First-principles data

Task: estimate the HSE06 result for Li substituting for Si in SiO2 (space group I-42d) (6.25% Li).
Answer: calculated widest gap near the Fermi level 4.501 eV, calculated gap between filled and empty levels 0.311 eV, net spin moment of the cell 3 μB and largest spin moment on one atom 0.567 μB
As measured, undoped SiO2 (hexagonal, P3121) has a band gap of 8.9 eV (direct).

Q: What does sX-LDA give for the Br_Zn defect (site 1 of 2) in beta-ZnP2 (space group #14) (1 in 16)?
A: The calculated widest gap near the Fermi level is 0.909 eV and the calculated gap between filled and empty levels is 0.000 eV.
In experiments on undoped ZnP2 (beta, monoclinic, P21/c), the band gap is 1.6 eV (exciton optical spectroscopy).